crystal & space group & case & method & remark & result & measured \\
\hline
trigonal Sc$_6$O$_6$SeS$_2$ & No. 162 & - & DFT-r2SCAN & - & single-crystal elastic constant C13 94.54 GPa; single-crystal elastic constant C33 247.4 GPa; single-crystal elastic constant C44 93.80 GPa; ν$_H$ 0.271; isotropic aggregate V$_P$ 7.832 km/s; speed of sound (shear waves, polycrystal) 4.388 km/s & - \\
cubic Hf$_6$NiPt & No. 200 & - & DFT (LDA) & - & atomic volume 18.1 Å³/atom & - \\
hexagonal Mn$_5$Pd & No. 189 & - & SevenNet-l3i5 (machine-learned potential) & - & shear modulus (VRH average) 77.51 GPa; isotropic Young's modulus in the Voigt–Reuss–Hill (VRH) scheme 212.8 GPa; single-crystal elastic constant C11 382.7 GPa; single-crystal elastic constant C12 256.2 GPa; single-crystal elastic constant C13 189.7 GPa; single-crystal elastic constant C33 478.6 GPa & - \\
Ta2CuCo3Ni2 & Cmmm & - & MACE-MPA-0 (machine-learned potential) & - & bulk modulus B 232 GPa & - \\
tetragonal TlInTe$_2$ & No. 140 & biaxially strained by -2% in the (100) plane & DFT-PBEsol & - & atomic volume 30.7 Å³/atom & unstrained TlInTe2 (I4/mcm): volume 32.28 Å³/atom (diffraction) \\
MgHCl & P63/mmc & +2.25% biaxial strain in the (11-20) plane, other dimensions held & DFT-PBEsol & - & average electron effective mass 0.40 m₀ & - \\
orthorhombic Pd$_4$NiCuSn$_2$ & No. 47 & applied [010]–[001] shear of +4.5% & DFT-PBEsol & - & softest optical mode frequency at q = 0 (negative if unstable) 89.00 1/cm & - \\
trigonal Co$_2$Pt$_7$ & No. 162 & - & SCAN+rVV10 & - & total magnetic moment per atom 0.65 μB per atom & - \\
SrGeS2 & P4/mmm & - & GAM & - & atomic volume 25.5 Å³/atom & - \\
rhombohedral SiI$_3$ & No. 148 & - & GW (G0W0@r2SCAN) & - & computed E$_g$ (direct) 5.208 eV & - \\
Co2InAg3Au4 & Amm2 & - & DFT-PBEsol & not the ground state & total magnetic moment per atom 0.35 μB per atom & - \\
monoclinic Sc$_3$Ru$_2$Zn$_4$ & No. 12 & - & DFT-r2SCAN & - & bulk modulus B 108 GPa & - \\
Fr2AsOF5 & I4mm & at 6 GPa & DFT-PBEsol & - & atomic volume 17.5 Å³/atom & - \\
rhombohedral HgAlSbS & No. 160 & - & DFT-PBEsol & - & atomic volume 27.2 Å³/atom & - \\
tetragonal Al$_4$MnPd$_5$ & No. 123 & - & SevenNet-l3i5 (machine-learned potential) & not the ground state; doubtful: it relaxed to a cell whose proportions differ from the given one's by over 8%; without LO-TO splitting & highest-frequency Γ mode without LO–TO splitting 309 1/cm & - \\
monoclinic Li$_3$Y$_3$Pd$_2$PtSi$_3$ & No. 8 & Cm ordering & DFT-PBEsol & - & formation energy from the elements -0.78 eV atom⁻¹ & - \\
C6H3F3 & C2/c & - & r2SCAN+D3(BJ) & - & shortest H nearest-neighbour distance 1.079 Å; maximum first-shell H–neighbour separation r$_{max}$ 1.081 Å & - \\
tetragonal CSe$_2$ & No. 136 & - & DFT-HSE06 & - & computed E$_{gap}$ 3.13 eV & - \\
tetragonal FeIr$_4$Al$_3$ & No. 123 & - & DFT-r2SCAN & - & atomic volume 13.5 Å³/atom & - \\
tetragonal TaZr$_4$W$_5$ & No. 123 & at the lattice parameters of TaNb$_4$W$_5$ & DFT (LDA) & - & density of states within about 0.2 eV of the Fermi energy 1.287 states/eV per atom & - \\
orthorhombic Ba$_2$ZnGa & No. 44 & - & PET-OMat-S (machine-learned potential) & - & formation energy from the elements -0.23 eV atom⁻¹ & - \\
tetragonal ordered InAs$_{0.875}$Sb$_{0.125}$ & No. 115 & - & HSE12 & - & computed E$_{gap}$ 0.56 eV & - \\
trigonal ordered Ta$_{0.5}$Nb$_{0.5}$S$_2$ & No. 164 & biaxially strained by +2% in the (0001) plane & r2SCAN+D3(BJ) & - & computed E$_{gap}$ 0.00 eV & - \\
monoclinic Ti$_3$S$_4$Te$_2$ & No. 12 & - & r2SCAN+D3(BJ) & - & formation energy from the elements -1.32 eV atom⁻¹ & - \\
beta-Cr$_2$N & No. 162 & 4 GPa & SevenNet-l3i5 (machine-learned potential) & - & atomic volume 9.7 Å³/atom & Cr2N (P-31m) at ambient pressure: volume 9.97 Å³/atom (diffraction) \\
CuS2O7 & P-1 & at 3 GPa & B3PW91 & - & total magnetic moment per atom 0.10 μB per atom & - \\
cubic Ag$_3$TlZrS$_4$ & No. 215 & biaxially strained by -0.5% in the (001) plane & DFT-PBEsol & - & directional harmonic mean hole mass ⟨1/m$_h$*⟩⁻¹ 0.743 m₀; strain-induced change in total energy 0.335 meV/atom; average of the two in-plane principal stresses (tension taken as positive) -0.370 GPa & - \\
hexagonal AgIn & No. 191 & - & DFT-PBEsol & - & density of states within about 0.2 eV of the Fermi energy 0.357 states/eV per atom & - \\
triclinic AgCdInSe$_3$ & No. 1 & Cm configuration, 71% heteroatomic pairs & DFT-HSE06 & - & computed E$_{gap}$ 0.78 eV & - \\
TiSi3C4 & Amm2 & - & DFT-r2SCAN & - & unit-cell parameter a 3.132 Å; b lattice parameter 6.315 Å; lattice constant c 8.920 Å; theoretical density 3.391 g cm⁻³; average nearest-neighbor distance 1.903 Å & - \\
C14 Mo$_2$Co$_3$Si & - & - & DFT-r2SCAN & doubtful: two programs disagree under PBEsol & lattice constant c 7.342 Å & - \\
monoclinic Ba1 Bi1 Na1 S3 & P2$_1$/m & on the lattice of BaAgBiS3 & DFT-r2SCAN & - & average electron effective mass 0.34 m₀ & - \\